formula & space group & system & theory & remark & result & measured \\
\hline
hexagonal BeLiSb & P6$_3$mc & - & GGA-PBEsol & - & mass density 4.600 g/cm³; mean nearest-neighbour (NN) spacing 2.538 Å; lattice parameter along the a axis 4.138 Å; lattice parameter c 6.705 Å; average Be-site bond length (7 nearest neighbors) 2.554 Å & a = 4.15, c = 6.74 Å (experimental value quoted from the ICSD) \\
W$_2$NbS$_5$Se & - & free-standing 2D crystal, uniaxial strain of -3% parallel to the shortest primitive vector & GGA-PBE & doubtful & electron work function 5.72 eV & - \\